Computed values

Experimentally, YCu (Pm-3m) has a Poisson's ratio of 0.3 (from measured elastic constants). Experimentally, YCu (Pnma) has a Debye temperature of 260 K (calorimetric, calorimetry 2-80 K). YCu (Pm-3m) was studied in GGA-PBEsol, where its highest Γ-point phonon frequency of the simulation cell equals 159.9 1/cm, its ν_VRH equals 0.296, its longitudinal wave velocity of the polycrystalline aggregate equals 4.500 km s⁻¹, its transverse acoustic velocity v_T in polycrystalline form equals 2.421 km s⁻¹ and its Debye temperature from elastic wave velocities equals 296.2 K.
Zn₂CdS₃ (Cc) was studied in HSE, where its highest Γ-point phonon frequency of the simulation cell equals 323.0 1/cm.
Within r2SCAN+D4, AlGa₂InP₄ (I4̄) is found to have a highest Γ-point phonon frequency of the simulation cell of 429.2 1/cm and a ΔH_mix relative to In₃AlP₄ (I4̄2m) and Ga₃AlP₄ (I4̄2m) of 10.23 meV atom⁻¹.
Within LDA, Zn₄Te₃Se (P4̄3m) is found to have a highest Γ-point phonon frequency of the simulation cell of 200.8 1/cm and a ΔH_mix relative to ZnTe (F4̄3m) and ZnSe (F4̄3m) of 17.37 meV atom⁻¹.
Within HSE, Si2SnGe (Cc) is found to have a highest Γ-point phonon frequency of the simulation cell of 492.1 1/cm and a ΔH_mix relative to SiGe (C2/c) and SiSn (C2/c) of 9.834 meV atom⁻¹.
Zn₂Mg₂S₃Se (Cmm2) was studied in LDA, where its highest Γ-point phonon frequency of the simulation cell equals 354.2 1/cm.
VCrB (Ima2) was studied in PET-OMat-S (machine-learned potential), where its highest Γ-point phonon frequency of the simulation cell equals 619.9 1/cm.
Al2S3 (I41md) was studied in AM05, where its highest Γ-point phonon frequency of the simulation cell equals 535.3 1/cm.
Cu₂Li₃ (Fmmm) was studied in PET-MAD-S 1.6 (machine-learned potential), where its highest Γ-point phonon frequency of the simulation cell equals 429.3 1/cm.
Within r2SCAN+D4, GaAlS₂Te (Cc) is found to have a highest Γ-point phonon frequency of the simulation cell of 450.1 1/cm and a ΔH_mix relative to Ga₂S₂Te (I41md) and Al₂S₂Te (I41md) of 0.861 meV atom⁻¹.
AlLuBr₂Cl₄ (P1) was studied in HSE06+D3, where its highest Γ-point phonon frequency of the simulation cell equals 358.7 1/cm and its ΔH_mix relative to LuAlCl₆ (C2) and LuAlBr₆ (C2) equals 2.137 meV atom⁻¹.
Within GGA-PBEsol, barium dioxide (C2/m) is found to have a highest Γ-point phonon frequency of the simulation cell of 916.4 1/cm.
Pb4S3Te (Cmmm) was studied in LDA, where its highest Γ-point phonon frequency of the simulation cell equals 205.5 1/cm.
GaIn₂P₂Sb (P1) was studied in r²SCAN, where its highest Γ-point phonon frequency of the simulation cell equals 346.1 1/cm.
Within MACE-MPA-0 (machine-learned potential), Ru₂SrP₂ (Fmmm) is found to have a highest Γ-point phonon frequency of the simulation cell of 381.4 1/cm.
Si₂S₃O (C2) was studied in GGA-PBEsol, where its highest Γ-point phonon frequency of the simulation cell equals 929.3 1/cm and its ΔH_mix relative to SiS₂ (I4̄2d) and SiO₂ (I4̄2d) equals 66.61 meV atom⁻¹.
Within GGA-PBEsol, LiNaCl₂ (Amm2) is found to have a highest Γ-point phonon frequency of the simulation cell of 285.9 1/cm.
SiSe2 (I-42d) was studied in r²SCAN, where its highest Γ-point phonon frequency of the simulation cell equals 448.4 1/cm.
Within EAM (force field), AgPt (Fddd) is found to have a highest Γ-point phonon frequency of the simulation cell of 203.7 1/cm.
lanthanum cobaltate (R3̄c) was studied in MACE-MPA-0 (machine-learned potential), where its highest Γ-point phonon frequency of the simulation cell equals 363.0 1/cm.
ScLaSb (P4/nmm) was studied in SevenNet-l3i5 (machine-learned potential), where its highest Γ-point phonon frequency of the simulation cell equals 203.4 1/cm.
Within PET-OMAD-S (machine-learned potential), Al₃GaP₂As₂ (Cmm2) is found to have a highest Γ-point phonon frequency of the simulation cell of 412.3 1/cm.
Within MACE-MPA-0 (machine-learned potential), RuMnYSi₂ (I4̄m2) is found to have a highest Γ-point phonon frequency of the simulation cell of 374.3 1/cm and a ΔH_mix relative to YMn₂Si₂ (I4/mmm) and YRu₂Si₂ (I4/mmm) of -1.655 meV atom⁻¹.
Within r²SCAN, alpha-LiGaO2 (R-3m) is found to have a highest Γ-point phonon frequency of the simulation cell of 592.6 1/cm.
NiCoAs (P4/nmm) was studied in MACE-MPA-0 (machine-learned potential), where its highest Γ-point phonon frequency of the simulation cell equals 319.3 1/cm.
Within MACE-MPA-0 (machine-learned potential), Hg2MnZnS2Se2 (P1) (+1.5% biaxial strain in the (001) plane) is found to have a highest Γ-point phonon frequency of the simulation cell of 256.9 1/cm, a strain energy per atom of 2.781 meV atom⁻¹ and a ⟨σ_∥⟩ (tension positive) of 1.143 GPa.
CuAgZr₂ (P4mm) was studied in EAM (force field), where its highest Γ-point phonon frequency of the simulation cell equals 211.4 1/cm.
Within HSE, Ga₃Cd₃Sb₃SeS₂ (Cm) is found to have a highest Γ-point phonon frequency of the simulation cell of 302.0 1/cm and a ΔH_mix relative to CdGaSbSe (R3m) and CdGaSbS (R3m) of -0.036 meV atom⁻¹.
Hf₂PbBaO₆ (Cm) was studied in HISS, where its highest Γ-point phonon frequency of the simulation cell equals 656.0 1/cm.
Within GGA-PBEsol, hexagonal yttrium sesquioxide (P3̄m1) is found to have a highest Γ-point phonon frequency of the simulation cell of 502.6 1/cm.
Within r²SCAN, NiZrHfS₄ (Cm) is found to have a highest Γ-point phonon frequency of the simulation cell of 377.2 1/cm and a ΔH_mix relative to Zr₂NiS₄ (Cm) and Hf₂NiS₄ (Cm) of 3.316 meV atom⁻¹.
B₂AsP (Cm) was studied in GGA-PBEsol, where its highest Γ-point phonon frequency of the simulation cell equals 768.0 1/cm and its ΔH_mix relative to BAs (P63mc) and BP (P63mc) equals 14.42 meV atom⁻¹.